compound, symmetry, method, formation energy per atom [eV/atom], measured
divanadium pentoxide, Fdd2, DFT (PBEsol), -2.29, "V2O5 (Pmmn): formation enthalpy = -1551 kJ/mol, or -2.296 eV/atom (powder, 298 K, standard enthalpy quoted from the CRC Handbook)"
silver orthomolybdate, Fddd, r2SCAN meta-GGA, -1.30, Ag2MoO4 (Fd-3m): formation enthalpy = -206.6 kcal/mol (298 K)